First-principles data

| Formula | Symmetry | System | Theory | Average volume per atom [Å^3/atom] | lab value |
|---|---|---|---|---|---|
| Mg2Sb | I4/mmm | - | PET-OMAD-S (machine-learned potential) | 23.1 | - |
| MnFe2Co4Ni5 | Pmm2 | - | MACE-MPA-0 (machine-learned potential) | 11.3 | - |
| BaSnS2 | P21/c | - | r²SCAN+rVV10 | 28.8 | volume = 28.57 Å³/atom (diffraction) |
| Mg3Li2Au | P-3m1 | -1.5% biaxial strain in the (10-10) plane | RPBE | 18.6 | - |
| NiCu2Zn | P4/mmm | - | PET-OMAD-S (machine-learned potential) | 11.4 | volume = 12.01 Å³/atom (diffraction) |
| TiNbRuAl | F-43m | at 7.5 GPa | DFT (PBE) | 15.3 | - |
| Li3SI | R3 | - | PBE+D3(BJ) | 20.1 | - |
| TiMoIr3Co3 | P-4m2 | - | DFT (PBEsol) | 12.8 | - |
| rhombohedral Sb2Se3 | R-3m | - | PBE+D3(BJ) | 26.3 | Sb2Se3 (Pnma): volume = 26.92 Å³/atom (diffraction) |
| In2Al4NAs5 | P3m1 | - | DFT (PBEsol) | 22.3 | - |
| MnP-type vanadium arsenide | - | +1% biaxial strain in the (010) plane | MACE-MPA-0 (machine-learned potential) | 15.4 | - |
| Ti4VCN4 | Immm | - | GFN1-xTB (tight binding) | 8.7 | - |
| cinnabar-type CdTe | P3121 | - | PBE+D3(BJ) | 30.3 | CdTe (F-43m): volume = 34.01 Å³/atom (diffraction) |
| ordered MgS0.5Te0.5 | P4/mmm | - | DFT (PBE) | 22.5 | - |
| fcc cobalt | - | - | r2SCAN meta-GGA | 10.8 | volume = 11.13 Å³/atom (diffraction) |
| AlB5N6 | Cm | -1.2% biaxial strain in the (100) plane | PET-MAD-S 1.6 (machine-learned potential) | 6.5 | - |